Ta$_2$SrO$_6$ [P-31m], (10-11) facet, against: SiC
functional: HSE06, as a correction to r²SCAN
remark: about 2.2 eV less on a face of like energy
IP (HSE06): 8.34 eV
depth of the HSE06 conduction band minimum below the vacuum level: 2.24 eV

TiLa$_2$N$_3$ [C2/c], (010) facet
functional: r²SCAN
E$_{surf}$: 0.91 J/m2

CsBeSiH5 [C2/m], neutral Si vacancy
functional: r²SCANh
change in net magnetic moment per vacancy: 0.00 μB

Rh$_3$Te$_8$ [R-3], (10-11) facet
functional: r²SCAN+rVV10
E$_{surf}$: 0.78 J/m2

Na2SrGeS4 [I-42m]
functional: HSE06
calculated E$_g$: 3.68 eV
lab value: Na2SrGeS4 (trigonal): band gap = 3.8 eV

Ti$_4$Ba$_7$O$_{15}$ [I4/mmm]
functional: r²SCAN+rVV10
formation enthalpy: -3.35 eV/atom

Zr$_{11}$ScLiO$_{23}$ [P1]
functional: HSE06
calculated E$_g$: 2.10 eV

PtNaAsS$_2$ [Cmc2$_1$]
functional: rev-vdW-DF2
mass density: 5.71 g/cm3

ZnLi$_2$Se$_2$ [Pmn2$_1$]
functional: derived from HSE06, and from the study of doping limits (r²SCAN+rVV10, against HSE06's band edges)
doping-limit window width: 1.58 eV

Ag$_3$SF [P1]
functional: HSE06
calculated smallest direct gap: 1.07 eV

Be$_7$Co$_4$Ti$_3$Si [Fm-3m]
functional: r²SCAN
formation enthalpy: -0.39 eV/atom

Re$_4$HfY [P6$_3$mc], (10-12) facet
functional: r²SCAN
E$_{surf}$: 2.74 J/m2

InTe$_3$ [P4/nmm], (114) facet
functional: r²SCAN+rVV10
electron work function: 4.41 eV

Mo$_7$TaGe$_4$Si$_{12}$ [I4/mmm], (103) facet
functional: r²SCAN
E$_{surf}$: 2.16 J/m2

GaTeBr [P3m1]
functional: r²SCAN+D4
interlayer sliding barrier: 0.99 meV/Å²

Nb$_5$Ge$_3$B [P6$_3$/mcm], (21-30) facet
functional: r²SCAN
electron work function: 4.50 eV

Pd$_5$Th [P6/mmm]
functional: r²SCAN
bulk modulus: 161 GPa

RbSiTe$_2$ [I-42m]
functional: r²SCAN
formation enthalpy: -0.61 eV/atom

Sn$_3$Ti$_4$CaO$_{12}$ [P2$_1$/m]
functional: HSE06
calculated E$_g$: 2.62 eV

Pb2O3 [P21/c]
functional: r²SCAN
volume: 15.6 Å3/atom
lab value: volume = 15.28 Å³/atom (diffraction)

MgHf12N6S12 [C2/m], no spin
functional: r²SCAN
formation enthalpy: -1.81 eV/atom

Ga$_3$Pt$_5$ [Cmmm], compare: mixture
functional: PBEsol
volume calculated with the PBEsol functional: 14.68 Å3/atom
PBEsol formation energy: -0.574 eV/atom
lab value: volume = 14.74 Å³/atom (diffraction)

Al$_5$Ba$_4$SiAsO$_{12}$ [I-4]
functional: HSE06
calculated E$_g$: 2.17 eV

Sn$_2$In$_4$MgTe$_5$I$_4$ [P3m1]
functional: r²SCAN
calculated E$_g$: 1.08 eV